First-principles data

HISS run on wadsleyite (magnesium orthosilicate), Pt substitutional on Si (Pt(Si)), 1 in 8 (remark: doubtful) finished: computed widest DOS gap near the Fermi level EF = 3.029 eV [observed: undoped Mg2SiO4 (forsterite, Pnma): band gap = 8.7 eV (300 K, normal-incidence specular reflectance)]
r2SCAN meta-GGA run on Al3InAsSb3 (space group #38), Ga substitutional on Al (Ga(Al)) (next to 1 As and 3 Sb), 1 in 12 finished: computed widest DOS gap near the Fermi level EF = 0.678 eV, computed highest occupied to lowest unoccupied eigenvalue gap = 0.678 eV
DFT (PBEsol) run on ScRbSe2O6 (space group #186) finished: computed widest DOS gap near the Fermi level EF = 4.223 eV, computed highest occupied to lowest unoccupied eigenvalue gap = 4.223 eV [observed: optical gap = 4.9 eV (298 K, UV-vis diffuse reflectance)]
HSE06+D3(BJ) run on AlAsSe3 (space group C2/m), I substituting for Se (next to 2 Al and 1 As), 1 in 18 finished: computed widest DOS gap near the Fermi level EF = 1.284 eV, computed highest occupied to lowest unoccupied eigenvalue gap = 0.000 eV